Computed values

compound	symmetry	experimental value	method	result
Y$_4$N$_2$Te$_2$S	C2/m	-	r²SCAN	heat of formation -1.9 eV per atom
Mg5Pt3	I4/mcm	-	r²SCAN	cell volume per atom 17 Å^3/atom
Mn2Ni3Zn	P4/mmm	-	r²SCAN	C11 208 GPa; C12 147 GPa; C13 124 GPa; C33 215 GPa; C44 122 GPa; C66 130 GPa
panichiite (ammonium hexachlorostannate)	-	-	r²SCAN+rVV10 shifted to the HSE06 gap	lowest photon energy with direct absorption coefficient α$_{dir}$ ≥ 10 μm⁻¹ 5.12 eV; linear absorption coefficient (direct transitions, 589 nm) 0.00 per μm; ideal solar cell efficiency for a 0.5 μm thick absorber with direct absorption only 0.0 %
RbBeAsO$_4$	Pna2$_1$	-	r²SCAN	conduction-band effective mass along b 0.50 m₀; electron effective mass m$_e$* along the c direction 0.51 m₀; electron effective mass along the a axis 0.54 m₀
triclinic rubidium dichromate	P$\bar{1}$	-	r²SCAN	Bader volume averaged over Rb sites 26.0 Å3; Bader volume averaged over Cr sites 7.4 Å3; Bader volume averaged over O sites 18.5 Å3
ordered YAgTe$_{1.5}$S$_{0.5}$	Cm	-	r²SCAN+rVV10 shifted to the HSE06 gap	calculated absorption onset relative to the band gap 0.65 eV; lowest photon energy with direct absorption coefficient α$_{dir}$ ≥ 10 μm⁻¹ 2.40 eV; linear absorption coefficient (direct transitions, 589 nm) 3.2 per μm; ideal solar cell efficiency for a 0.5 μm thick absorber with direct absorption only 18.1 %
FrEuCl$_3$	I4/mcm	-	r²SCAN+rVV10	heat of formation -2.6 eV per atom
Ba$_4$BiBr$_3$	Cmmm	-	r²SCAN+rVV10	position of the reflectivity dip 730 nm; reflectivity at the bottom of the spectral dip 9 %
Ba2Mg12In5	R-3m	-	r²SCAN	cell volume per atom 26 Å^3/atom
Ag$_3$Au$_2$Zn$_8$	R$\bar{3}$m	-	r²SCAN	reflectance at a wavelength of 450 nm 71 %; reflectance at a wavelength of 550 nm 71 %; reflectance at a wavelength of 633 nm 71 %; reflectance at a wavelength of 650 nm 71 %
Sn	P6/mmm	-	r²SCAN	ρλ along the worst axis 7.52 ×10⁻¹⁶ Ω m²
SrCu2TiS4	I222	-	r²SCAN	electron density-of-states effective mass 2.0 m₀; electron effective density of states (Nc) at 300 K 7.1e+19 cm⁻³; energy separation to the next conduction band 0.07 eV; hole effective mass 0.45 m₀; DOS effective mass m*$_{DOS}$ (holes) 0.50 m₀; VB effective density of states at 300 K 8.8e+18 cm⁻³
lead ferrocyanide (Pb$_2$Fe(CN)$_6$)	P$\bar{3}$	-	r²SCAN shifted to the HSE06 gap + SOC	long-wavelength index of refraction 2.02; ε$_{inf}$ 4.08; refractive index n (λ = 589 nm) 2.08; zero-frequency electronic birefringence Δn(0) 0.095; Δn at 589 nm 0.104; reciprocal dispersive power 23
WNi$_2$Rh	Pmmn	-	r²SCAN	heat of formation -0.1 eV per atom
C$_4$H$_6$N$_4$	C2/c	volume 8.98 Å³/atom (153 K, diffraction)	r²SCAN+rVV10	cell volume per atom 8 Å^3/atom